CdZnSeTe [P3m1, No. 156], Sb_Te center (next to 3 Cd and 1 Zn), 25% Sb-doped; DFT-PBE (remark: doubtful); total magnetic moment per cell 0.169 Bohr magnetons; largest local magnetic moment (spin contribution) 0.061 Bohr magnetons
CsHClF (010) [Ima2, No. 46], 6.9 Å thick film; DFT-HSE06; computed smallest valence-to-conduction band gap at the same k-point 6.423 eV
Al4P2AsSb [Pm], Se substituting for As, 1 in 4; DFT-r2SCAN (remark: doubtful); total magnetic moment per cell 0.167 Bohr magnetons; largest local magnetic moment (spin contribution) 0.020 Bohr magnetons
caesium hexafluoroantimonate (CsSbF6) [R-3, No. 148], (11-20)-oriented surface, 3.8 Å thick film; DFT (LDA); electron affinity 4.25 eV
Sc6Ga2AlInN10 [Amm2, No. 38]; DFT-PBEsol; ΔEf -1.32 eV atom⁻¹
Zr2TiPtSi4 [Pm, No. 6], Nb_Zr center (15-fold site), 12.5% Nb-doped; DFT-PBE; unit-cell parameter a 5.264 Å; unit-cell parameter b 3.828 Å; c lattice constant 6.490 Å; mean distance between the dopant and its 15 nearest neighbours 3.028 Å; ΔV_atom/V_atom -0.681 %
rock-salt ScN [Fm-3m]; DFT-PBE; electronic density of states near the Fermi level (within about 0.2 eV) 0.023 states/eV per atom
In2AlGaS2Se2 [Pm, No. 6]; PBE+rVV10L (remark: doubtful: it includes the strain energy of another functional's geometry); mixing energy relative to InGaSSe and InAlSSe in the Pm structure -11.06 meV atom⁻¹
Al3B5N8 [Cm], neutral B vacancy (site 4 of 5), 32-atom cell, from the pure elements; PET-OMat-S (machine-learned potential); formation energy 6.94 eV
CuAu-ordered Ga2PAs; DFT-PBE; elastic tensor component C44 57.24 GPa; νH 0.227; longitudinal sound velocity vl (polycrystalline) 5.317 km s⁻¹; aggregate shear-wave velocity VS 3.160 km s⁻¹; θD from the mean sound velocity 370.4 K
MoSeTe [Pnma, No. 62], sheet, 1L nanosheet; r²SCAN+D3(BJ); ionisation energy 5.18 eV
CrAu4 [I4/m], (110) surface, 13.9 Å film; PET-OMat-S (machine-learned potential); specific surface energy 1.04 J m⁻²
hexagonal moly disilicide, neutral Vac_Si center, 27-site supercell; DFT-r2SCAN; mean outward NN displacement Δr around the defect -0.040 Å; maximum host-atom displacement Δr_max 0.171 Å
C3Si (11-20) [R3m, No. 160], 4.3 Å thick film; DFT-PBE; nearest-neighbor distance averaged over all atoms 1.560 Å; extent of the slab's atomic coordinates along the surface normal 3.154 Å; shortest interatomic distance 1.425 Å
SnCuO2 [P4mm, No. 99]; optB88-vdW+U; electronic density of states near the Fermi level (within about 0.2 eV) 0.483 states/eV per atom; mean Fermi velocity ⟨vF⟩ 3.022 10⁵ m/s
Ni2GeSi [P21], (100) surface, 4.7 Å film; DFT-PBE; nearest-neighbor distance averaged over all atoms 2.351 Å; extent of the slab's atomic coordinates along the surface normal 3.277 Å; shortest interatomic distance 2.285 Å
InBP2 (11-20) [R3m, No. 160], 7.3 Å thick film; DFT-PBE; ionisation energy 5.05 eV
TiNbAl6 [P4/mmm], Cd substituting for Al (next to 8 Al and 4 Nb), 1 in 24; DFT-PBEsol; electronic density of states near the Fermi level (within about 0.4 eV) 0.371 states/eV per atom
zirconium(IV) selenide (ZrSe2), sheet; r²SCAN+rVV10; ionisation energy 5.86 eV
GeSi2C2Sn [Cm, No. 8], Sb_Si center, sublattice concentration 1/10; DFT-PBEsol; electronic density of states near the Fermi level (within about 0.4 eV) 0.254 states/eV per atom
lautite (CuAsS), (010)-oriented surface, 3.8 Å thick film; DFT-r2SCAN; electronic density of states near the Fermi level (within about 0.2 eV) 0.165 states/eV per atom
platinum digermanide (PtGe2) [Pnnm, No. 58], (001)-oriented surface, 11.7 Å thick film; DFT-PBEsol; work function 4.63 eV
pyrite-type palladium diarsenide; DFT-r2SCAN; unit-cell parameter a 6.028 Å [experiment: a = 5.98 Å (pyrite)]
Fe2P-type Pt2Ge [P-62m], (10-10) surface, 5.9 Å film; DFT-PBEsol (remark: doubtful: it includes the strain energy of another functional's geometry); specific surface energy 1.64 J m⁻²
Al4ZrTiO10 [Amm2]; SevenNet-0 (machine-learned potential); ΔEf -3.07 eV atom⁻¹
zirconium chloronitride (ZrNCl) [R-3m, No. 166], sheet, 1L nanosheet; r²SCAN+rVV10; electron affinity 4.74 eV
Al4GeO8 (001) [C2/m, No. 12], 15.1 Å thick film; PBE0@PBE; computed smallest valence-to-conduction band gap at the same k-point 4.635 eV
Mg6SiSn2 (001) [Immm, No. 71], 14.0 Å thick film; DFT-PBEsol; ionisation energy 3.91 eV
bcc elemental iron (110) [Im-3m, No. 229], 4.0 Å thick film; DFT-PBEsol (remark: doubtful: it includes the strain energy of another functional's geometry); specific surface energy 2.83 J m⁻² [experiment: Fe (Im-3m): mean surface energy 1.95 J/m² (in ultra high vacuum or helium)]
KSbS2 (001) [C2/c, No. 15], 14.6 Å thick film; PBE0@PBE; computed smallest valence-to-conduction band gap at the same k-point 2.768 eV [experiment: bulk KSbS2 (C2/c): band gap 1.67 eV (polycrystal, 300 K, database entry flagged as not calculated)]
Ga3Al2P2As3 [R3m], (11-20) surface, 6.0 Å film; DFT-PBE; electron affinity 4.86 eV
Mg4Se3Te [Cm], (010) surface, 6.4 Å film; DFT (LDA); ionisation energy 5.88 eV